Calculations on TaCuGe(001) (space group Pnma) (7.4 Å film) with r2SCAN meta-GGA yield a surface energy of 2.06 J/m².

Calculations on neutral antisite Ru on the Ir sublattice (Ru_Ir) in Hf₃Ru₂Ir (space group P4/mmm) (24-atom cell) with HSEsol yield a DOS near EF (about ±0.4 eV) of 0.347 states/eV per atom.

With GW (G0W0 from r²SCAN), we obtain for B on the Si site (B_Si) (site 5 of 5) in SnSi₅N₈ (space group Pm) (1 in 10) a calculated maximum gap around the Fermi energy of 3.062 eV and a calculated E_gap (HOMO-LUMO) of 1.004 eV.

With r²SCAN-L, we obtain for neutral antisite Nb on the Ta sublattice (Nb_Ta) in TaNb₂Mo₃ (space group Pmma) (24-atom cell, from the pure elements) (remark: doubtful: it includes the strain energy of another functional's geometry) a ΔEf of 0.03 eV.

Calculations on CaY₂Ru(110) (space group P4/mmm) (9.6 Å film) with rev-vdW-DF2 yield a DOS near EF (about ±0.2 eV) of 0.998 states/eV per atom.

With MACE-MPA-0 (machine-learned potential), we obtain for TaRh₂Ni (space group I4/mmm) a c44 of 122.1 GPa, a Poisson's ratio (Hill) of 0.316, a longitudinal sound speed in the polycrystalline material of 5.198 km/s, a polycrystalline shear wave velocity of 2.698 km/s and a ΘD (elastic) of 371.2 K.

With r2SCAN meta-GGA, we obtain for Zn on the Si site (Zn_Si) in Heusler Co₂FeSi (1 in 8) a lattice constant a of 5.600 Å, an average distance from the dopant site to its 8 nearest neighbors of 2.476 Å and a relative change in mean atomic volume of 0.055 %.

Calculations on Ag on the Ru site (Ag_Ru) (site 2 of 3) in Ru₅Rh₂Al₇ (space group P2/m) (1 in 10) with HSE06 hybrid DFT yield a DOS near EF (about ±0.4 eV) of 0.252 states/eV per atom.

Calculations on Sn2SSe3 (space group Cm) with rVV10 yield a mh* (harmonic average over directions) of 0.656 m₀, a G_Hill of 17.46 GPa, an E_Hill of 44.85 GPa and a Poisson's ratio (Hill) of 0.284.

With DFT (PBEsol), we obtain for Rb₄OBr₂(100) (space group I4/mmm) (10.8 Å film) a surface energy of 0.14 J/m².

As measured, LaGeI (P-3m1) has a = 4.272, c = 11.835 Å. Calculations on LaGeI (space group P3̄m1) with r²SCAN+D3(BJ) yield a lattice constant a of 4.388 Å and a cell parameter along the c axis of 11.69 Å.

With PET-OMAD-S (machine-learned potential), we obtain for MoW₃Pt₄ (space group Fmm2) a ΔEf of -0.28 eV per atom.

Experimentally, La2CuSbS5 (Ima2) has a = 13.401, b = 7.592, c = 7.598 Å (single crystal, single-crystal X-ray diffraction, on the paper's own axes). With r2SCAN meta-GGA, we obtain for La2CuSbS5 (space group Ima2) a lattice constant a of 13.30 Å, a unit-cell edge length b of 7.605 Å and a cell parameter along the c axis of 7.707 Å.

With r2SCAN meta-GGA, we obtain for BaRhTeO₆(112̄0) (space group P312) (5.2 Å film) a mean NN distance of 1.933 Å, a slab thickness d between the centres of the outermost atoms of 5.018 Å and a minimum interatomic distance of 1.809 Å.

With HSE06 hybrid DFT, we obtain for a neutral Co vacancy in CoAuAgSn2 (space group P3m1) (30-atom cell, from the pure elements) (remark: doubtful: it includes the strain energy of another functional's geometry) a ΔEf of -1.69 eV.

With r2SCAN meta-GGA, we obtain for the neutral Ge vacancy (V_Ge) (site 3 of 9) in Ge₉Si₅ (space group Cm) (42-atom cell, Si-rich) a ΔEf of 3.36 eV.

Calculations on Fe on the Ni site (Fe_Ni) in MgNi₂P₂ (space group I4/mmm) (1 in 10) with HISS yield a DOS near EF (about ±0.4 eV) of 0.271 states/eV per atom.

With DFT (PBEsol), we obtain for Cr substituting for Mn in MnBiVO5 (space group P1) (1 in 4) an energy of substitution of -0.07 eV.

With r2SCAN meta-GGA, we obtain for ZrPdSn(101̄0) (space group P6₃/mmc) (12.1 Å film) a surface energy of 1.51 J/m².

Calculations on the neutral Ni vacancy (V_Ni) in Ir₃Ni (space group P4/mmm) (32-atom cell, Ir-rich) with r²SCAN+SOC (remark: doubtful: it includes the strain energy of another functional's geometry) yield a ΔEf of 1.75 eV.

With r2SCAN meta-GGA, we obtain for a thin (101̄0)-oriented layer of Sc₃RuPt₂ (about 12 Å thick ({211} on the underlying cubic axes), with Pd for the outermost Pt) a calculated bandgap of 0.00 eV.

Calculations on Mg₂CuAl (space group P6₃/mmc) with PET-OMat-S (machine-learned potential) yield a lowest zone-centre optic mode frequency (negative when imaginary) of 90.22 cm^-1.

With HSE06 hybrid DFT, we obtain for Si substituting for N (site 2 of 2) in orthorhombic MgGeN2 (space group Pna21) (1 in 16) a lattice constant a of 5.642 Å, a unit-cell edge length b of 6.680 Å, a cell parameter along the c axis of 5.227 Å, an average distance from the dopant site to its 4 nearest neighbors of 2.373 Å and a relative change in mean atomic volume of 5.251 %.

Calculations on the (110) surface of Nb4VC5 (space group C2/m) (8.8 Å film) with HSE06 hybrid DFT yield a DOS near EF (about ±0.2 eV) of 0.262 states/eV per atom.

Calculations on Be on the Co site (Be_Co) in L12 TaCo₃ (8.33% Be) with r2SCAN meta-GGA yield a lattice constant a of 3.595 Å, an average distance from the dopant site to its 12 nearest neighbors of 2.534 Å and a relative change in mean atomic volume of -0.486 %.

Calculations on Zn₆Se₄TeS (space group C222) with DFT (PBEsol) (remark: doubtful) yield an average ε∞ of 7.544 and a static refractive index n(0) averaged over directions of 2.747.

Calculations on the (100) surface of VNbO4 (space group Cmm2) (9.9 Å film) with HSE06 hybrid DFT yield a net magnetization of 0.23 μB per atom.

Calculations on Ga₆Al₂P₅Sb₃ (space group R3m) with TM yield a calculated E_gap (HOMO-LUMO) of 0.000 eV.

With DFT (PBEsol), we obtain for Sc₂WBiO₈(010) (space group Cmmm) (6.9 Å film) a surface energy of 0.48 J/m².

With DFT (PBEsol), we obtain for Rh₈Al(110) (space group I4/mmm) (17.0 Å film) a DOS near EF (about ±0.2 eV) of 1.476 states/eV per atom.

Calculations on the (110) surface of SrAsH (space group P21/m) (9.5 Å film) with HSE06 hybrid DFT yield a slab thickness d between the centres of the outermost atoms of 8.722 Å and a minimum interatomic distance of 1.540 Å.

With DFT-LDA, we obtain for SrZn₂AlSi(100) (space group I4mm) (4.2 Å film) a calculated bandgap of 0.00 eV.